{"formula": "CuPd₃", "sg": "Pmmm, orthorhombic", "xc": "PET-OMAD-S (machine-learned potential)", "atomic volume [Å^3/atom]": 14}
{"formula": "CsGeSbI6", "sg": "P312", "case": "at 1 GPa", "xc": "PBE0", "theoretical band-gap energy [eV]": 3.7}
{"formula": "TlCdInI2Br4", "sg": "C2", "xc": "MACE-MPA-0 (machine-learned potential)", "bulk modulus B [GPa]": 14}
{"formula": "Zn₄Pd₂LaCa₃", "sg": "C2, monoclinic", "xc": "GGA-PBEsol", "bulk modulus B [GPa]": 58}
{"formula": "ZrKO₃", "sg": "C2/m, monoclinic", "xc": "vdW-DF-cx", "conduction-band effective mass [m_0]": 1.02}
{"formula": "CsInTe2", "sg": "I-4m2", "xc": "LDA", "heat of formation [eV per atom]": -0.7}
{"formula": "ordered Rb₀.₅Na₀.₅MgAs", "sg": "P4mm, tetragonal", "xc": "r²SCAN", "remark": "doubtful", "directional harmonic mean hole mass ⟨1/mh*⟩⁻¹ [m_0]": 0.653}
{"formula": "TaNa₃SeS₃", "sg": "Cm, monoclinic", "xc": "r²SCAN", "static dielectric constant": 6}
{"formula": "CaNaP", "sg": "F4̄3m, cubic", "xc": "GGA-PBEsol", "wavenumber of the lowest-lying optical phonon at the Brillouin zone centre (negative if imaginary) [1/cm]": 202.8, "average high-frequency dielectric constant": 6.080, "lattice thermal conductivity at 300 K, averaged over x, y and z [W/(m K)]": 8.098, "mean κ_lat of the monoisotopic crystal at T = 300 K [W/(m K)]": 8.172, "n_avg (long-wavelength limit, mean over directions)": 2.466, "Δn (ne − no)": 0.000}
{"formula": "palladium monogermanide", "sg": "P2₁3, cubic", "xc": "LDA", "atomic volume [Å^3/atom]": 15, "measured": "PdGe (Pnma): volume = 15.75 Å³/atom (diffraction)"}
{"formula": "BaIrNiZn", "sg": "R3m", "xc": "PBEsol+DMFT", "highest long-lived on-site d-electron moment in the paramagnetic (PM) phase [μB]": 0.111, "largest instantaneous d-shell magnetic moment [μB]": 0.984, "mass enhancement m*/m": 1.258}
{"formula": "B19 PtV", "case": "+0.8% uniaxial deformation along [010]", "xc": "r2SCAN+SOC", "atomic volume [Å^3/atom]": 14, "measured": "unstrained PtV (P4/mmm): volume = 14.08 Å³/atom (diffraction)"}
{"formula": "BiAgPb", "sg": "P6₃mc, hexagonal", "xc": "HISS", "single-crystal elastic constant C33 [GPa]": 50.19, "single-crystal elastic constant C44 [GPa]": 22.86, "ν_VRH": 0.350, "longitudinal sound velocity vl (polycrystalline) [km/s]": 2.564, "isotropic aggregate VS [km/s]": 1.231, "elastic Debye temperature θD [K]": 135.7}
{"formula": "Cu2SnGaP4", "sg": "I-4", "case": "on the lattice of Cu2SnSiP4", "xc": "BEEF-vdW", "density of states within about 0.2 eV of the Fermi energy [states/eV per atom]": 0.493}
{"formula": "AlNbZrC", "sg": "P6₃mc, hexagonal", "xc": "SevenNet-0 (machine-learned potential)", "heat of formation [eV per atom]": -0.6}
{"formula": "Ti₄HfSc", "sg": "P6̄, hexagonal", "xc": "r²SCAN", "heat of formation [eV per atom]": 0.0}
{"formula": "Ga₂NiRhCa", "sg": "I4̄m2, tetragonal", "xc": "HSEsol", "wavenumber of the lowest-lying optical phonon at the Brillouin zone centre (negative if imaginary) [1/cm]": 120.3}
{"formula": "ordered LiMg₀.₅Zn₀.₅N", "sg": "R3m, rhombohedral", "xc": "GGA-PBEsol", "remark": "without LO-TO splitting", "highest Γ-point phonon frequency [1/cm]": 552}
{"formula": "Be₄CsP₃", "sg": "P4/mmm, tetragonal", "xc": "GGA-PBEsol", "directional harmonic mean hole mass ⟨1/mh*⟩⁻¹ [m_0]": 0.293, "modulus of rigidity (Hill average) [GPa]": 44.31, "isotropic Young's modulus in the Voigt–Reuss–Hill (VRH) scheme [GPa]": 105.4, "single-crystal elastic constant C11 [GPa]": 153.9, "single-crystal elastic constant C12 [GPa]": 8.86}
{"formula": "Ni₂CuSi", "sg": "P4/mmm, tetragonal", "xc": "GGA-PBEsol", "heat of formation [eV per atom]": -0.4}
{"formula": "GdTeSe₂O", "sg": "P4/nmm, tetragonal", "xc": "GGA-PBEsol", "theoretical band-gap energy [eV]": 0.0}
{"formula": "LiZnAsO4", "sg": "I-4", "xc": "HSE06", "theoretical band-gap energy [eV]": 5.1}
{"formula": "orthorhombic perovskite yttrium indium oxide", "case": "-0.8% biaxial strain parallel to (010)", "xc": "r2SCAN+D3(BJ)", "theoretical lowest direct bandgap [eV]": 3.529}
{"formula": "GaPt₂Mg", "sg": "P4/mmm, tetragonal", "xc": "r²SCAN", "single-crystal elastic constant C13 [GPa]": 133.3, "single-crystal elastic constant C33 [GPa]": 231.9, "single-crystal elastic constant C44 [GPa]": 70.23, "ν_VRH": 0.320, "longitudinal sound velocity vl (polycrystalline) [km/s]": 4.424, "isotropic aggregate VS [km/s]": 2.276}
{"formula": "Ru₂W₃Ta", "sg": "Cmmm, orthorhombic", "case": "lattice fixed to that of TaW₃Ag₂", "xc": "r2SCAN+rVV10", "density of states within about 0.2 eV of the Fermi energy [states/eV per atom]": 1.208}
{"formula": "CuNiBa₂", "sg": "R3m, rhombohedral", "xc": "rSCAN", "remark": "doubtful: it includes the strain energy of another functional's geometry", "heat of formation [eV per atom]": 0.0}
{"formula": "In", "sg": "I4/mmm", "case": "+1% uniaxial strain along [001]", "xc": "r²SCAN", "atomic volume [Å^3/atom]": 26, "measured": "unstrained In (I4/mmm): volume = 26.02 Å³/atom (diffraction)"}
{"formula": "Ga₂BaS₂Te₂", "sg": "Cccm, orthorhombic", "xc": "r2SCAN+D3(BJ)-ATM", "theoretical band-gap energy [eV]": 1.7}
{"formula": "AlZnMg₆", "sg": "Amm2, orthorhombic", "xc": "LDA", "theoretical band-gap energy [eV]": 0.0}
{"formula": "ordered AlNb₂Mo₀.₅W₂.₅", "sg": "Cm, monoclinic", "xc": "GGA-PBEsol", "bulk modulus B [GPa]": 228}
{"formula": "ordered Sc₀.₅In₀.₅N", "sg": "I4₁/amd, tetragonal", "case": "+1.5% biaxial strain parallel to (001)", "xc": "r²SCAN", "E(ε) − E(0) [meV per atom]": 4.829, "direction-averaged in-plane stress σip (positive for tension) [GPa]": 4.373}
{"formula": "Zn₅MgS₃Se₃", "sg": "P3m1, trigonal", "xc": "PET-MAD-S 1.6+D3(BJ) (machine-learned potential)", "atomic volume [Å^3/atom]": 21}